DFT results

Crystal & Symmetry & Theory & Result & lab value \\
\hline
ScZrPt$_2$ & P-3m1, trigonal & PBEsol & theoretical E$_{gap}$ 0.00 eV & - \\
BaIn$_2$PoO$_6$ & R3, rhombohedral & a calculation of effective masses (r2SCAN on HSE06's structure, without spin-orbit coupling) & mean hole effective mass m$_h$* 3.32 m0; electron density-of-states effective mass 2.07 m0; electron effective mass in the lightest direction 0.68 m0; maximum directional electron effective mass 3.06 m0; energy separation to the next conduction band at the CBM 1.55 eV; hole density-of-states effective mass 15.38 m0 & - \\
ordered Mg$_{0.75}$Zn$_{0.25}$O & Cmmm, orthorhombic & r2SCAN & E$_{form}$ -2.62 eV atom⁻¹ & - \\
VO$_2$F & P2$_1$, monoclinic & r2SCAN+rVV10 & magnetization M 0.00 μB/atom & - \\
Nb$_3$Te$_4$ & P6$_3$/m, hexagonal & a learned potential, Reuss's bound at 300 K, on a structure that the potential relaxed and DFT didn't & Reuss-averaged bulk modulus B$_R$ at 300 K (ML potential) 65.2 GPa & bulk modulus 70 GPa (synchrotron powder X-ray diffraction in a diamond anvil cell) \\
InAlO3 & R3m & r2SCAN & ε(0) 9.8 & - \\
VBO$_4$ & I-4, tetragonal & r2SCAN & ε(0) 7.4 & - \\
BPS$_4$ & I222, orthorhombic & r2SCAN+D4 & E$_{form}$ -0.35 eV atom⁻¹ & - \\